First-principles data

Formula, Space group, Theory, Volume [Å³ per atom], experimental value
Hf4GaC3, P63/mmc, DFT-r2SCAN, 14.4, -
orthorhombic NaOH, -, r2SCAN+rVV10, 10.2, NaOH (P21/m): volume = 10.98 Å³/atom (diffraction)
gamma-brass Au9In4, -, DFT-r2SCAN, 18.9, volume = 18.34 Å³/atom (diffraction)
Ca3Rh2(SeO3)6, R-3c, DFT-r2SCAN, 14.1, -
Sr8Sn2Ge, C2/m, DFT-r2SCAN, 39.5, -
Fe4AuAl5, P4/mmm, DFT-r2SCAN, 13.0, -
La2InSb, Cmcm, r2SCAN+rVV10, 34.2, -
Hf3Co2Rh, P4/mmm, DFT-r2SCAN, 16.4, -
scheelite-type CsRuO4, I41/a, DFT-r2SCAN, 20.9, -
Sr4ScV3O12, I4/mmm, r2SCAN+U, 11.8, -
La4CoZn, F-43m, DFT-r2SCAN, 27.6, -
Na3LaHo2Te6, C2/m, r2SCAN+rVV10, 31.8, -
Ca2MgCr2O8·2H2O, P-1, r2SCAN+U, 10.4, -
Ba5RhBr5, C2/m, r2SCAN+rVV10, 40.2, -
Ba2Ga5Sn3, P-4m2, DFT-r2SCAN, 26.5, -
K2AgPaSe4, P2/m, r2SCAN+rVV10, 27.9, -